First-principles data

Crystal	Symmetry	System	Theory	Result	experiment
Hf2Ti3B2C3	No. 8	-	PBE	a-axis lattice constant 10.12 Å; unit-cell parameter b 4.563 Å; c-axis lattice parameter 7.181 Å; mass density 7.872 g/cc; mean NN distance 2.207 Å; cell angle beta (conventional cell) 134.7 degrees	-
TiPdGe	P-62m	-1.5% biaxial strain in the (0001) plane	PBE	a-axis lattice constant 6.550 Å; c-axis lattice parameter 3.798 Å; mass density 8.011 g/cc; mean NN distance 2.561 Å; shortest Pd–X distance (X in the first shell) 2.472 Å; maximum distance from Pd to its first-shell neighbors 2.538 Å	unstrained TiPdGe (P-62m): a = 6.603, c = 3.7 Å (293 K, diffraction)
Sr2ZrPbS6	No. 164	under 4.5 GPa	PBEsol	a-axis lattice constant 6.557 Å; c-axis lattice parameter 5.906 Å; mass density 5.028 g/cc; mean NN distance 2.697 Å	-
Pd2Ni2GeSi3	No. 6	biaxial ε∥ = -1.5%, (001) plane	PBE	a-axis lattice constant 5.398 Å; unit-cell parameter b 3.398 Å; c-axis lattice parameter 6.063 Å; mass density 7.272 g/cc; mean NN distance 2.354 Å; shortest Ge–X distance (X in the first shell) 2.415 Å	-
NbW2CN2	No. 156	under 8 GPa	r2SCAN	a-axis lattice constant 3.053 Å; c-axis lattice parameter 18.11 Å; mass density 11.37 g/cc; mean NN distance 1.952 Å; shortest C–X distance (X in the first shell) 1.944 Å; maximum distance from C to its first-shell neighbors 2.037 Å	-
CPb3	No. 115	-	PBEsol	a-axis lattice constant 3.563 Å; c-axis lattice parameter 8.472 Å; mass density 9.784 g/cc; mean NN distance 2.537 Å; shortest C–X distance (X in the first shell) 2.267 Å; maximum distance from C to its first-shell neighbors 2.267 Å	-
Ta2MoCo9	R3m	-0.8% biaxial strain in the (0001) plane	PBEsol	a-axis lattice constant 5.026 Å; c-axis lattice parameter 18.49 Å; mass density 12.17 g/cc; mean NN distance 2.439 Å; shortest Co–X distance (X in the first shell) 2.374 Å; maximum distance from Co to its first-shell neighbors 2.651 Å	-
TaNbAsP	No. 44	biaxial ε∥ = +1.5%, (001) plane	r2SCAN	a-axis lattice constant 3.427 Å; unit-cell parameter b 3.454 Å; c-axis lattice parameter 11.45 Å; mass density 9.306 g/cc; mean NN distance 2.570 Å; shortest Nb–X distance (X in the first shell) 2.592 Å	-
ZrTiPt2Si4	No. 6	biaxial ε∥ = -1.5%, (010) plane	PBE	a-axis lattice constant 5.177 Å; unit-cell parameter b 4.120 Å; c-axis lattice parameter 5.661 Å; mass density 8.822 g/cc; mean NN distance 2.579 Å; shortest Pt–X distance (X in the first shell) 2.536 Å	-
WMo3S8	No. 44	biaxial ε∥ = -0.75%, (010) plane	PBE+D3(BJ)	a-axis lattice constant 3.126 Å; unit-cell parameter b 24.23 Å; c-axis lattice parameter 5.415 Å; mass density 5.897 g/cc; mean NN distance 2.395 Å; shortest W–X distance (X in the first shell) 2.395 Å	-
Ti3NiSi4	No. 6	under 5 GPa	PBEsol	a-axis lattice constant 4.915 Å; unit-cell parameter b 3.890 Å; c-axis lattice parameter 5.724 Å; mass density 4.920 g/cc; mean NN distance 2.415 Å; shortest Si–X distance (X in the first shell) 2.272 Å	-
PtPd2Cd	C2/m	+0.75% biaxial strain in the (100) plane	PBEsol	a-axis lattice constant 9.129 Å; unit-cell parameter b 2.855 Å; c-axis lattice parameter 4.915 Å; mass density 13.72 g/cc; mean NN distance 2.762 Å; shortest Pt–X distance (X in the first shell) 2.754 Å	-
BaSrO2	P4/mmm	-	PBE	a-axis lattice constant 3.844 Å; c-axis lattice parameter 5.429 Å; mass density 5.320 g/cc; mean NN distance 2.714 Å	-
B2S2Te	No. 109	-	PBE	a-axis lattice constant 6.252 Å; c-axis lattice parameter 8.735 Å; mass density 4.151 g/cc; mean NN distance 2.008 Å; shortest Te–X distance (X in the first shell) 2.259 Å; maximum distance from Te to its first-shell neighbors 2.259 Å	-
Mn5Ag3Al5	R3m	-	PBE	a-axis lattice constant 13.35 Å; c-axis lattice parameter 7.667 Å	-
cubic disilver oxide	No. 224	-	PBEsol	a-axis lattice constant 4.704 Å; mass density 7.396 g/cc; mean NN distance 2.037 Å; shortest Ag–X distance (X in the first shell) 2.037 Å; maximum distance from Ag to its first-shell neighbors 2.037 Å	a = 4.72 Å (cubic, 298 K), density = 7143 kg/m³ (290 K)